PBE0@PBE run on beta-cristobalite O2Si (space group Fd-3m, cubic) finished: calculated direct gap Eg,dir = 7.960 eV; vs experiment: O2Si (P42/mnm): optical gap = 8.75 eV (single crystal, 290 K, optical absorption threshold)
PBE+D3 run on Ag6AsPO8 (space group P23) finished: volume = 14.3 Å³/atom
r²SCAN run on BaCaF4 (space group P4/mmm, tetragonal) (remark: doubtful) finished: hole effective mass mh* harmonically averaged over directions = 2.456 m₀
PBEsol run on Pb2TeS (space group Fmmm) finished: volume = 27.6 Å³/atom
PBE+D3(BJ) run on Br2KLiO8 (space group R-3m, rhombohedral), pressurized to 5 GPa finished: volume = 12.9 Å³/atom
PBEsol run on CdMnSeTe (space group R3m, rhombohedral), [0001] axis strained uniaxially by -1% (remark: not the ground state; doubtful) finished: average electron effective mass = 0.74 m₀
MS2 run on willemite-II N4Si3 finished: formation enthalpy = -1.09 eV per atom; vs experiment: N4Si3 (β, P63): formation enthalpy = -827.8 kJ/mol
EAM (force field) run on AlCu (space group R-3m, rhombohedral), [0001] axis strained uniaxially by +1.5% finished: volume = 13.1 Å³/atom; vs experiment: unstrained AlCu (C2/m): volume = 14.03 Å³/atom (diffraction)
PBE+D3(BJ) run on S4TaW (space group Cm, monoclinic), [100] axis strained uniaxially by +2.4% finished: longest W bond length in the first coordination shell = 2.429 angstrom, mean transverse strain ε_trans = -0.147 %
PBE run on tetragonal O3SrZr, uniaxial [110] strain of -3%, laterally clamped finished: average electron effective mass = 0.73 m₀
HSE06@PBE run on AlO4RbSi (space group P6_3, hexagonal), [11-20] axis strained uniaxially by +1.5% finished: calculated direct gap Eg,dir = 6.216 eV
PBE run on Bi2In2KY (space group Pmm2, orthorhombic), pressurized to 3 GPa finished: volume = 29.2 Å³/atom
EAM (force field) run on L12 Ni3Fe (space group Pm-3m), +2.4% biaxial strain in the (110) plane, other dimensions held finished: strain energy per atom = 22.40 meV per atom, mean biaxial stress (tension positive) = 12.60 GPa
PBEsol run on C2MoTi (space group R-3m, rhombohedral), lattice parameters set to VMoC2 values finished: ⟨dNN⟩ = 2.109 angstrom, average of the 6 shortest interatomic distances from the Ti site = 2.102 angstrom
PBE run on O2Rb2Sn (space group P2_12_12_1, orthorhombic), biaxially strained by -0.5% in the (001) plane finished: minimum optical phonon frequency ω_min at the Γ point (imaginary modes negative) = 27.90 cm⁻¹
MACE-MPA-0 (machine-learned potential) run on Li8PbO6 (space group R-3) finished: volume = 9.6 Å³/atom; vs experiment: volume = 9.24 Å³/atom (diffraction)
LDA run on Ge2VSbTe5 (space group P3m1) finished: volume = 26.5 Å³/atom
PBE run on B2NP (space group R3m, rhombohedral), biaxially strained by +2% in the (0001) plane, cell otherwise fixed finished: strain energy per atom = 11.14 meV per atom, mean biaxial stress (tension positive) = 9.635 GPa
SevenNet-0 (machine-learned potential) run on Al5CoCuIrPt2 (space group Pm, monoclinic) (remark: without LO-TO splitting) finished: maximum zone-center phonon frequency (no LO-TO splitting) = 367 cm⁻¹
rev-vdW-DF2 run on CdSnO2 (space group P4/nmm) finished: volume = 16.4 Å³/atom
LDA run on BiSbTe3 (space group R3m, rhombohedral), [11-20] axis strained uniaxially by +0.75% finished: strain energy per atom = 0.298 meV per atom, stress along the uniaxial loading direction (positive for tension) = 0.398 GPa
PET-MAD-S 1.6+D3(BJ) (machine-learned potential) run on HfSe2 (space group Pa-3) finished: formation enthalpy = -1.28 eV per atom
PBE run on SiGe2C (space group P-4m2) finished: minimum optical phonon frequency ω_min at the Γ point (imaginary modes negative) = 125.5 cm⁻¹
PET-OMat-S (machine-learned potential) run on MoN2Ti (space group P-6m2, hexagonal) finished: volume = 9.9 Å³/atom